Ac$_{6}$IrO$_{12}$ (R$\bar{3}$) by r2SCAN+rVV10 → mean atomic volume 17.4 Å3/atom
B1 scandium monoselenide, spin polarisation off by r2SCAN meta-GGA → mean atomic volume 20.4 Å3/atom; vs observed: ScSe (Fm-3m): volume 20.09 Å³/atom (diffraction)